Task: estimate the DFT (PBEsol) result for LiPN2 (space group #122) (uniaxial strain ∥ [100]: -1%).
Answer: volume 9.2 Å³ per atom
When unstrained LiPN2 (I-42d) is measured, the volume is 9.31 Å³/atom (diffraction).

Q: What does RPBE give for antifluorite Na2Se (space group Fm-3m) (-0.5% biaxial strain in the (111) plane)?
A: The volume is 28.3 Å³ per atom.
In the lab, unstrained Na2Se (Fm-3m) shows a volume of 26.31 Å³/atom (diffraction).

Task: estimate the DFT-LDA result for half-Heusler MgPtSb.
Answer: volume 20.0 Å³ per atom

Q: What does DFT (PBE) give for zinc blende ZnS (space group #216)?
A: The volume is 20.2 Å³ per atom.
When it is measured, the volume is 19.09 Å³/atom (diffraction).

Q: What does PET-OMAD-S (machine-learned potential) give for LiGaAl (space group P63/mmc)?
A: The volume is 16.3 Å³ per atom.

Q: What does DFT (PBEsol) give for CsAu (caesium auride) (space group #221)?
A: The volume is 36.2 Å³ per atom.
In the lab, it shows a volume of 38.60 Å³/atom (293 K, diffraction).

Q: What does r2SCAN meta-GGA give for IrAu (space group #221)?
A: The volume is 16.0 Å³ per atom.

Task: estimate the r2SCAN meta-GGA result for α-lanthanum carbide.
Answer: volume 17.1 Å³ per atom
Experimentally, it has a volume of 16.95 Å³/atom (diffraction).